rhombohedral LaAlO3 (R-3c), -1.6% uniaxial strain along [0001]; r2SCAN; lowest optical phonon at the zone centre (negative if imaginary): 65.47 cm⁻¹; mean lattice thermal conductivity at 300 K: 12.50 W/(m K); lattice thermal conductivity across the c axis at 300 K: 11.75 W/(m K); lattice thermal conductivity along the c axis at 300 K: 14.01 W/(m K); mean lattice thermal conductivity at 300 K with a single isotope of each element: 12.51 W/(m K) [measured: unstrained LaAlO3 (R-3c): thermal conductivity = 9 W/(m K) (295 K), thermal conductivity = 0.32 W/(cm K) (single crystal, substrate at superconducting YBCO bolometer operating temperature)]
Mg2Zn2Se3Te (#5); PBEsol; lowest optical phonon at the zone centre (negative if imaginary): 62.98 cm⁻¹
beta-TaNO (#14), (010) plane strained biaxially by +1.6%; PBEsol; lowest optical phonon at the zone centre (negative if imaginary): 125.9 cm⁻¹; mean electronic relative permittivity: 8.847; long-wavelength refractive index (mean over directions): 2.974
ε-Ag3Sn (#59); PET-OMAD-S (machine-learned potential); lowest optical phonon at the zone centre (negative if imaginary): 17.92 cm⁻¹